DFT results

We ran PET-OMAD-S (machine-learned potential) on the titanium boride TiB (Pnma) and found that its volume is 10.4 Å³/atom. In the lab, it shows a volume of 10.67 Å³/atom (diffraction).
When the Pt-Cu compound PtCu2 (P-3m1) is calculated with DFT-PBE, the volume is 13.4 Å³/atom.
We ran DFT-PBEsol on the barium lanthanum niobium oxide Ba2LaNbO6 (C2/m) and found that its volume is 15.8 Å³/atom. In the lab, it shows a volume of 15.61 Å³/atom (300 K, diffraction).
We ran DFT-PBEsol on Si4C (R3m) and found that its volume is 15.7 Å³/atom.
When Ti4GaAl3 (Pmmm) is calculated with DFT-PBE, the volume is 16.1 Å³/atom.
When GaInB2Sb4 (Cm) is calculated with DFT-PBE, the volume is 25.0 Å³/atom.
When Si3GeSn2 (I-4m2) is calculated with PET-MAD-S 1.6 (machine-learned potential), the volume is 25.3 Å³/atom.
We ran DFT (r2SCAN) on the magnesium zinc telluride MgZn2Te3 (Imm2) and found that its volume is 30.3 Å³/atom.
We ran DFT-PBE on the lanthanum bismuth gallium bromide LaBi2GaBr3 (P4/mmm) and found that its volume is 35.3 Å³/atom.
When the zirconium indium nitride ZrInN2 (P4/mmm) is calculated with DFT-PBE, the volume is 12.9 Å³/atom.
We ran rev-vdW-DF2 on Sn3Ge5S4Se4 (Pm) and found that its volume is 23.6 Å³/atom.
We ran DFT-PBE on In5GaPSb5 (Cm) and found that its volume is 33.6 Å³/atom.